HSE gives barium cyanamide (BaCN2) (Pnma) a theoretical E_g^dir of 4.60 eV and a theoretical E_g^SOC of 4.43 eV. HSE gives C10H14CuN4O12 (P-1) a theoretical E_g^dir of 4.43 eV. HSE predicts that Cs2CuHgCl6 (I4/mmm) has a theoretical E_g^dir of 2.33 eV and a theoretical E_g^SOC of 2.29 eV. HSE predicts that E-type ytterbium(III) sulfide has a theoretical E_g^dir of 2.14 eV. HSE gives AlAgSi2O6 (C2/c) a theoretical E_g^dir of 4.49 eV and a theoretical E_g^SOC of 4.15 eV. HSE gives HPOF2 (Pbca) a theoretical E_g^dir of 9.01 eV and a theoretical E_g^SOC of 8.99 eV. HSE predicts that TaTe2Cl2 (C2/m) has a theoretical E_g^dir of 0.61 eV, a theoretical E_g^SOC of 0.60 eV and a theoretical smallest same-k valence-to-conduction gap with SOC of 0.65 eV. r²SCAN predicts that HfGa5Y3O14 (P321) has a theoretical E_g^dir of 4.46 eV and a theoretical E_g^SOC of 4.44 eV. HSE gives MnGdCsO3 (Cmcm) a theoretical E_g^dir of 3.29 eV. r²SCAN+rVV10 gives MoH2Br8 (C2/m) a theoretical E_g^dir of 0.62 eV. HSE predicts that FeOCl-type titanium nitride iodide has a theoretical E_g^dir of 0.54 eV, a theoretical E_g^SOC of 0.47 eV and a theoretical smallest same-k valence-to-conduction gap with SOC of 0.47 eV. HSE predicts that ScTeI (Pmmn) has a theoretical E_g^dir of 1.43 eV, a theoretical E_g^SOC of 1.17 eV and a theoretical smallest same-k valence-to-conduction gap with SOC of 1.20 eV. HSE gives PdCoMgO4 (Imma) a theoretical E_g^dir of 1.30 eV. r²SCAN gives TlInC2O6 (C2/c) a theoretical E_g^dir of 4.60 eV and a theoretical E_g^SOC of 4.58 eV. r²SCAN+rVV10 gives Al2Mg2Te5 (P-3m1) a theoretical E_g^dir of 1.29 eV and a theoretical E_g^SOC of 0.86 eV. HSE predicts that SrGe3Se4 (Pm) has a theoretical E_g^dir of 0.89 eV and a theoretical E_g^SOC of 0.86 eV. HSE gives C5H5BrClN (Pca2_1) a theoretical E_g^dir of 4.06 eV and a theoretical E_g^SOC of 4.06 eV. HSE predicts that CaTlSeBr (R3m) has a theoretical E_g^dir of 3.23 eV, a theoretical E_g^SOC of 2.80 eV and a theoretical smallest same-k valence-to-conduction gap with SOC of 3.06 eV. HSE predicts that InRa2O3Cl (P4/nmm) has a theoretical E_g^dir of 3.46 eV, a theoretical E_g^SOC of 2.97 eV and a theoretical smallest same-k valence-to-conduction gap with SOC of 3.29 eV. HSE predicts that PuLiRbCl5 (C2/c) has a theoretical E_g^dir of 3.53 eV. HSE gives Co3ZnF8 (C222) a theoretical E_g^dir of 4.96 eV. HSE gives CsPm(SO4)2 (P-3) (remark: 4f levels left out) a theoretical E_g^dir of 7.29 eV. r²SCAN gives Dy3Si2O6Cl5 (C2/m) (remark: 4f levels left out) a theoretical E_g^dir of 5.34 eV. GW (G₀W₀@r²SCAN) predicts that Sr6SeS5 (C2/m) has a theoretical E_g^dir of 4.74 eV, a quasiparticle renormalization factor Z at the VBM of 0.78, a renormalisation factor Z at the conduction-band minimum of 0.83, a theoretical E_g^SOC of 4.24 eV and a theoretical smallest same-k valence-to-conduction gap with SOC of 4.71 eV. HSE gives V3TaSnO12 (R3c) a theoretical E_g^dir of 4.09 eV, a theoretical E_g^SOC of 4.03 eV and a theoretical smallest same-k valence-to-conduction gap with SOC of 4.09 eV. HSE gives GaTaO4 (Pnc2) a theoretical E_g^dir of 5.27 eV, a theoretical E_g^SOC of 5.08 eV and a theoretical smallest same-k valence-to-conduction gap with SOC of 5.25 eV. As measured, GaTaO4 (P2/c) has a band gap of 4.61 eV (powder, diffuse reflectance). HSE predicts that V6SrO11 (P2_1/m) has a theoretical E_g^dir of 1.43 eV. HSE predicts that AuAsO2 (C2) has a theoretical E_g^dir of 2.33 eV, a theoretical E_g^SOC of 2.17 eV and a theoretical smallest same-k valence-to-conduction gap with SOC of 2.17 eV. HSE predicts that ordered CsI0.5Br0.5 (R-3m) has a theoretical E_g^dir of 5.00 eV, a theoretical E_g^SOC of 4.68 eV and a theoretical smallest same-k valence-to-conduction gap with SOC of 4.68 eV. r²SCAN+rVV10 gives C24H19NO5S (P1) a theoretical E_g^dir of 2.80 eV. HSE gives ZnH2SBr2 (Cmc2_1) a theoretical E_g^dir of 4.02 eV and a theoretical E_g^SOC of 3.99 eV. HSE gives EuNaFr2Cl6 (Fm-3m) a theoretical E_g^dir of 2.57 eV.